With PBE, we obtain for Zn substituting for Mg (next to 6 Cd and 6 Mg) in Mg2Cd (space group Cmcm) (1 in 24) a length of lattice vector a of 3.233 Å, a b lattice parameter of 16.05 Å, a unit-cell edge length c of 5.012 Å, an average distance from the dopant site to its 12 nearest neighbors of 3.103 Å and a volume change per atom of -0.722 %.
Measurements on GaNb4Se8 (F-43m) find a = 10.42 Å (300 K, synchrotron powder X-ray diffraction at ambient pressure). With PBEsol, we obtain for GaNb4Se8 (space group No. 216) a length of lattice vector a of 10.36 Å.
With r2SCAN, we obtain for a Cl_Se center (next to 4 Pb and 2 Sn) in PbSe5Sn4 (space group No. 139) (x_Cl = 20%) a length of lattice vector a of 4.295 Å, a unit-cell edge length c of 30.53 Å, an average distance from the dopant site to its 6 nearest neighbors of 3.110 Å and a volume change per atom of 1.718 %.
With r2SCAN, we obtain for HfN2Ta (space group No. 187) a length of lattice vector a of 3.028 Å and a unit-cell edge length c of 5.556 Å.